Simulation summary

crystal, space group, system, measured, theory, remark, electron affinity [eV]
Al₆As₅P (101̄0) surface, "P31m, no. 157", film thickness 18.1 Å, -, DFT (LDA), -, 4.11
hafnia (100) surface, "Pca2₁, no. 29", film thickness 5.2 Å, HfO2 (phase not stated): electron affinity = 2.5 eV, DFT-r2SCAN, -, 3.12
stishovite (SiO2), P42/mnm, "(100) surface, 4.2 Å film", SiO2 (amorphous): electron affinity = 0.9 eV (298 K), r²SCAN+rVV10, -, 3.91
B1 calcium selenide (001) surface, -, film thickness 14.7 Å, CaSe (Fm-3m): electron affinity = 2.32 eV (temperature dependence of conductivity and thermionic emission), DFT-PBE, -, 2.61
ordered Al₀.₄Ga₀.₆P (100) surface, "I4̄m2, no. 119", film thickness 7.8 Å, -, DFT (LDA), -, 4.41
SnZrS₄, -, two-dimensional structure, -, DFT-PBEsol, -, 6.29
K₂Pb₂Si₂O₇ (101̄0) surface, "P3̄, no. 147", film thickness 9.9 Å, -, DFT-PBEsol, -, 1.42
Li₂AgAlN₂ (100) surface, "Pmn2₁, no. 31", film thickness 8.0 Å, -, DFT (LDA), "doubtful: the cells may differ in a second way, such as a distortion that only some of them made, so their differences needn't come from the stated change", 2.49